compound  symmetry  case  theory  result  observed
Ca17HgSb6(BO3)6  P31m, trigonal  -  r²SCANh  atomic volume 18.4 Å3/atom  -
ecandrewsite (ZnTiO3)  -  O-site N  r²SCAN+rVV10, against HSE06's band edges  acceptor-related photoluminescence band maximum ħω_max 1.93 eV; classical energy barrier to non-radiative capture at the defect 0.90 eV  -
CaPb2O2Br2  C2/m, monoclinic  -  r²SCAN+rVV10  density 6.45 g/cm³; ΔE vs. competing phases -8 meV per atom; cohesive energy 4.25 eV per atom  -
monoclinic Gd2O3  -  -  r²SCAN+rVV10  atomic volume 14.3 Å3/atom  Gd2O3 (Ia-3): volume = 15.80 Å³/atom (293 K, diffraction)